At the r²SCAN level, Th₅PSe₄ in No. 139 shows a compression modulus of 107 GPa.

According to r2SCAN+rVV10, LaCF in C2/m has a ΔH_f of -2.24 eV/atom.

In experiments on TlInS2 (P63/mmc), the volume is 23.43 Å³/atom (diffraction). According to r2SCAN+rVV10, TlSe-type TlInS2 in I4/mcm has a volume per atom of 25.3 Å3/atom.

According to r2SCANh, InLuO₃ in No. 73 has a ΔH_f of -2.84 eV/atom.